Simulation summary

When GaSnO3 (P-31m) (cell parameters taken from AlSnO3) is calculated with DD-r²SCANH, the computed band gap is 4.51 eV.
We ran r²SCAN on TaNb4N5 (R-3m) (at 1.5 GPa) and found that its volume is 10.7 Å³ per atom.
We ran r²SCAN on ScTe (P63/mmc) (+2% biaxial strain parallel to (0001)) and found that its lattice constant a is 4.214 Å, its lattice constant c is 13.47 Å, its density is 5.531 g/cm³, its mean distance to the nearest neighbour is 2.937 Å, its shortest distance from Sc to its first shell of neighbours is 2.914 Å and its longest distance from Sc to its first shell of neighbours is 3.006 Å. As measured, unstrained ScTe (P63/mmc) has a = 4.097, c = 13.602 Å (293 K, diffraction). As measured, unstrained ScTe (hexagonal, P63/mmc) has a density of 5.65 g/cm³ (298 K).
We ran GGA-PBEsol on SrCuCrS3 (P21/m) (uudd state) and found that its net magnetic moment is 0.00 μB per atom.
We ran SOGGA on HfTiCoIn (P4mm) (uniaxially strained by -2% along [110]) and found that its density of states within about 0.2 eV of the Fermi level is 1.142 states/eV per atom, its mean Fermi velocity is 2.058 10⁵ m/s, its spin polarisation near the Fermi level is 5.66 % and its largest spin moment on one atom is 0.639 μB.
We ran GGA-PBEsol on HfSi3C4 (Amm2) (ordered variant in Pm) and found that its median energy of the optical transitions is 5.207 eV and its energy relative to the Amm2 order is 0.002 meV/atom.
We ran SCAN on scrutinyite-type SnO2 (remark: doubtful) and found that its hole mass (harmonic mean over directions) is 2.263 m_e.
When Lu2Cu2SrPbS6 (Amm2) is calculated with HSE, the computed band gap is 2.59 eV.
We ran GGA-PBEsol on AlCoSe3 (Cmc21) and found that its density of states within about 0.2 eV of the Fermi level is 0.412 states/eV per atom.
When Zr4RhPdP2 (Pm) is calculated with PET-OMat-S (machine-learned potential), the shear modulus (Hill average) is 55.27 GPa, the Young's modulus (Hill average) is 147.0 GPa, the Poisson's ratio (Hill average) is 0.330, the longitudinal speed of sound in a polycrystal is 5.462 km/s, the transverse speed of sound in a polycrystal is 2.754 km/s and the elastic Debye temperature is 350.0 K.
When Heusler Co2MnGa (uniaxially strained by -1.6% along [110]) is calculated with MACE-MPA-0 (machine-learned potential), the energy relative to the unstrained cell is 2.269 meV/atom and the uniaxial stress, positive in tension is -3.762 GPa.
When MgAgZn2Se4 (P1) is calculated with r²SCAN, the formation energy is -0.73 eV per atom.
We ran GGA-PBEsol on AuPTe (Cm) (+1.2% uniaxial strain along [010]) (remark: doubtful) and found that its mean Fermi velocity is 6.576 10⁵ m/s.
When LaY5Sb6 (C2/m) (+3% [100]/[010] shear strain) is calculated with MS1, the density of states within about 0.4 eV of the Fermi level is 0.145 states/eV per atom.
When CoPd5 (Cmmm) (P = 2.5 GPa) is calculated with GGA-PBEsol, the net magnetic moment is 0.62 μB per atom.
We ran GGA-PBEsol on Ir8Li3CuGe4 (I4/mmm) and found that its bulk modulus is 206 GPa.
We ran HSE06+D3(BJ) on C6H2F4O2 (P21/c) (+3% biaxial strain in the (010) plane) and found that its mean electron effective mass is 0.62 electron masses.
When CO2-III (Cmce) (uniaxially strained by +2.4% along [100]) is calculated with PET-OMAD-S+D3(BJ) (machine-learned potential), the volume is 15.1 Å³ per atom. Experimentally, unstrained CO2 (Pa-3) has a volume of 14.82 Å³/atom (150 K, diffraction).
We ran r²SCAN on Al3GaO4 (C2) (+2% biaxial strain parallel to (001)) (remark: doubtful) and found that its mean electron effective mass is 0.88 electron masses.
We ran GGA-PBEsol on Zr4NO (I41md) (-3% [001] uniaxial strain, lateral dimensions fixed) (remark: doubtful: the average over energy may be far from the value at the Fermi level itself, and can even change the other way) and found that its density of states within about 0.4 eV of the Fermi level is 0.492 states/eV per atom.
We ran GGA-PBEsol on Ca3SnF2 (Cmcm) (P = 1 GPa) (remark: doubtful) and found that its hole mass (harmonic mean over directions) is 0.970 m_e.
When Nb4CoPtAl6 (P-3m1) (-1.6% biaxial strain parallel to (0001)) is calculated with MACE-MPA-0 (machine-learned potential), the energy relative to the unstrained cell is 7.927 meV/atom and the mean in-plane stress, positive in tension is -5.276 GPa.
We ran GGA-PBEsol on Sn (Cmcm) (+1.5% biaxial strain parallel to (001)) and found that its volume is 38.4 Å³ per atom. Experimentally, unstrained Sn (I41/amd) has a volume of 27.05 Å³/atom (diffraction).
We ran PET-MAD-S 1.6 (machine-learned potential) on Cu4Al4Se7S (Imm2) and found that its shear modulus (Hill average) is 29.20 GPa, its Young's modulus (Hill average) is 76.82 GPa, its Poisson's ratio (Hill average) is 0.315, its longitudinal speed of sound in a polycrystal is 4.825 km/s, its transverse speed of sound in a polycrystal is 2.506 km/s and its elastic Debye temperature is 302.0 K.
We ran r²SCAN-L on TiTa2Si2 (P4/mbm) and found that its formation energy is -0.63 eV per atom.
When Ga4Si2TeSe (I-4) (P = 1 GPa) is calculated with HSE12, the computed band gap is 1.54 eV.
When CsNa2PSe4 (I-42m) is calculated with GGA-PBEsol, the shear modulus (Hill average) is 7.40 GPa, the Young's modulus (Hill average) is 19.78 GPa, the elastic constant C11 is 41.00 GPa, the elastic constant C12 is 18.14 GPa and the elastic constant C13 is 11.67 GPa.
When SbAlAs2 (P3m1) is calculated with rSCAN, the formation energy is -0.14 eV per atom.
We ran r²SCAN+rVV10 on NbPt3S8 (C2/m) and found that its mean distance from the Nb site to its 6 nearest neighbours is 2.481 Å.
When Si4CSn3 (R3m) is calculated with SevenNet-0 (machine-learned potential), the formation energy is 0.57 eV per atom.
When α-quartz SiO2 (P3221) (+1.5% shear strain between [0001] and [11-20]) is calculated with vdW-DF-C09, the mean electron effective mass is 1.32 electron masses. Experimentally, SiO2 (amorphous) has an electron mass of 0.5 m_e (film, tunnelling effective mass, thermally grown thin oxide, Fowler-Nordheim tunnelling).
When MgCd2Te3 (Cm) (Cm order) is calculated with GGA-PBEsol, the energy relative to the Cc order is -0.274 meV/atom.